[DFT-r2SCAN] RbCr3S5 in C2/m, absolute temperature 600 K: median MFP of heat-carrying phonons = 9.4 nm, median group speed of heat-conducting phonon modes = 2.6 km/s, thermal-conductivity-weighted median phonon lifetime = 3.9 ps
[DFT-r2SCAN] La4O4Se2S in Amm2, absolute temperature 600 K: upper cut-off frequency enclosing 50% of the integrated spectral thermal conductivity κ(ω) = 64 cm⁻¹, upper cut-off frequency enclosing 90% of the integrated spectral thermal conductivity κ(ω) = 335 cm⁻¹
[r2SCAN + spin-orbit coupling] rubidium hexabromotitanate(IV) in Fm-3m: S (undoped, 900 K) = 566 uV/K
[DFT-r2SCAN] Nb2C in Pnma: plasma frequency = 2.2 eV, rms Fermi velocity √⟨v_F²⟩ = 0.37 ×10⁶ m/s, logarithmic average phonon frequency ω_log = 26 meV, λ-weighted rms phonon frequency √⟨ω²⟩ = 36 meV, EPC constant λ × second moment of the phonon energy ⟨ω²⟩ = 230 meV², energy below which phonons contribute 50% of the EPC constant λ = 24 meV
[DFT-r2SCAN] CaZn2WN4 in Pmn21: Ca RMS displacement per axis at 0 K = 0.050 Å, Zn RMS displacement per axis at 0 K = 0.042 Å, W RMS displacement per axis at 0 K = 0.027 Å, N RMS displacement per axis at 0 K = 0.055 Å
[r2SCAN and r2SCAN+rVV10] Ba3Ag2S4 in C2/m: highest LO frequency of the IR-active modes = 270 cm⁻¹
[r2SCAN+rVV10] nevskite (BiSe) in P-3m1 (remark: without LO-TO splitting): highest phonon wavenumber at q = 0 (without LO–TO splitting) = 175 cm⁻¹; vs experimental value: highest zone-centre phonon = 156 cm⁻¹ (single crystal, Raman at room temperature)
[r2SCAN+U] Fe2BP3O12 in P63/m: Fe RMS displacement per axis at 0 K = 0.041 Å, B RMS displacement per axis at 0 K = 0.052 Å, P RMS displacement per axis at 0 K = 0.040 Å, O RMS displacement per axis at 0 K = 0.059 Å
[r2SCAN + spin-orbit coupling] Tl6TeO12 in R-3, holes (remark: The undoped crystal's own electrons and holes change the coefficient by 10 μV/K or more up to 10²⁰ per cm³ at 300 K, up to 10²¹ at 600 K and up to 10²¹ at 900 K, and the second set's often at heavier doping and lower temperature too. Those values, of which some even have their sign reversed, hang on the gap, and on giving electrons and holes the same relaxation time. r2SCAN usually makes a gap too narrow. HSE06 gives these bands a gap of 0.81 eV; The holes are so heavy that they may hop rather than move in bands, which the calculation assumes): Seebeck coefficient at 600 K and a carrier concentration of 1e+18 cm⁻³ = -100 uV/K, Seebeck coefficient at 600 K and a carrier concentration of 1e+19 cm⁻³ = -102 uV/K, Seebeck coefficient at 600 K and a carrier concentration of 1e+20 cm⁻³ = -86 uV/K, Seebeck coefficient at 600 K and a carrier concentration of 1e+21 cm⁻³ = 170 uV/K
[HSE06 + spin-orbit coupling] K2PbCr2O8 in R-3m, holes (remark: The holes are so heavy that they may hop rather than move in bands, which the calculation assumes): Seebeck coefficient at 600 K and a carrier concentration of 1e+18 cm⁻³ = 819 uV/K, Seebeck coefficient at 600 K and a carrier concentration of 1e+19 cm⁻³ = 620 uV/K, Seebeck coefficient at 600 K and a carrier concentration of 1e+20 cm⁻³ = 421 uV/K, Seebeck coefficient at 600 K and a carrier concentration of 1e+21 cm⁻³ = 219 uV/K
[r2SCAN+U] guyanaite (chromium oxyhydroxide) in Pmn21: Cr RMS displacement per axis at 0 K = 0.035 Å, O RMS displacement per axis at 0 K = 0.050 Å, H RMS displacement per axis at 0 K = 0.113 Å
[DFT-HSE06] beta-germanium nitride, N 1s core level: binding energy below the valence band edge = 395.21 eV
[DFT-r2SCAN] silver chromate in Fd-3m: Ag RMS displacement per axis at 0 K = 0.049 Å, Cr RMS displacement per axis at 0 K = 0.044 Å, O RMS displacement per axis at 0 K = 0.069 Å
[r2SCAN + spin-orbit coupling] CdSnF6 in R-3, holes: Seebeck coefficient at 600 K and a carrier concentration of 1e+18 cm⁻³ = 880 uV/K, Seebeck coefficient at 600 K and a carrier concentration of 1e+19 cm⁻³ = 681 uV/K, Seebeck coefficient at 600 K and a carrier concentration of 1e+20 cm⁻³ = 483 uV/K, Seebeck coefficient at 600 K and a carrier concentration of 1e+21 cm⁻³ = 284 uV/K
[r2SCAN+U] Ba2W3O10 in C2/m: volume per atom = 14 Å³/atom
[r2SCAN+U] neodymium ferroborate in R32: constant-volume specific heat (Cv, 298 K) = 0.579 kJ/(kg K)
[r2SCAN+rVV10] molybdenum sulfide selenide in P-6m2, absolute temperature 600 K: third- to second-order force ratio F3/F2 in percent at classical thermal displacements = 17, four-phonon share of heat-carrying phonon scattering in per cent = 5, percentage contribution of tunneling to thermal conductivity = 0.00
[DFT-r2SCAN] Cu3GeO2(PO4)2 in P21/m, at 300 K: phonon frequency at 50% of cumulative κ_lat (grain size 100 nm) = 68 cm⁻¹, phonon frequency at 90% of cumulative κ_lat (grain size 100 nm) = 243 cm⁻¹
[r2SCAN + spin-orbit coupling] Tl2O in R-3m, holes (remark: The undoped crystal's own electrons and holes change the coefficient by 10 μV/K or more up to 10¹⁸ per cm³ at 600 K and up to 10¹⁹ at 900 K, and the second set's often at heavier doping and lower temperature too. Those values, of which some even have their sign reversed, hang on the gap, and on giving electrons and holes the same relaxation time. r2SCAN usually makes a gap too narrow. HSE06 gives these bands a gap of 0.89 eV): (PF/τ)_max (300 K) = 59 ×10¹⁰ W/(m K² s), (PF/τ)_max (600 K) = 110 ×10¹⁰ W/(m K² s), (PF/τ)_max (900 K) = 160 ×10¹⁰ W/(m K² s)
[r2SCAN+rVV10] hexagonal gallium telluride in P63/mmc: Ga RMS displacement per axis at 298 K = 0.127 Å, Te RMS displacement per axis at 298 K = 0.122 Å
[r2SCAN + spin-orbit coupling] LiY(CN2)2 in Pbcn, holes: Seebeck coefficient at room temperature and a carrier concentration of 1e+18 cm⁻³ = 620 uV/K, Seebeck coefficient at room temperature and a carrier concentration of 1e+19 cm⁻³ = 423 uV/K, Seebeck coefficient at room temperature and a carrier concentration of 1e+20 cm⁻³ = 237 uV/K, Seebeck coefficient at room temperature and a carrier concentration of 1e+21 cm⁻³ = 98 uV/K
[DFT-r2SCAN] double perovskite Ba2YBiO6 in Fm-3m (remark: has imaginary modes): wavenumber of the most imaginary phonon mode = -103 cm⁻¹, maximum phonon frequency = 719 cm⁻¹
[r2SCAN + spin-orbit coupling] pyrochlore scandium disilicate, holes: (PF/τ)_max (300 K) = 39 ×10¹⁰ W/(m K² s), (PF/τ)_max (600 K) = 60 ×10¹⁰ W/(m K² s), (PF/τ)_max (900 K) = 66 ×10¹⁰ W/(m K² s)
[DFT-r2SCAN] Sr3CuIrO6 in C2/c: mean phonon frequency ⟨ω⟩ for Sr atoms = 144 cm⁻¹, mean phonon frequency ⟨ω⟩ for Cu atoms = 201 cm⁻¹, mean phonon frequency ⟨ω⟩ for Ir atoms = 190 cm⁻¹, mean phonon frequency ⟨ω⟩ for O atoms = 392 cm⁻¹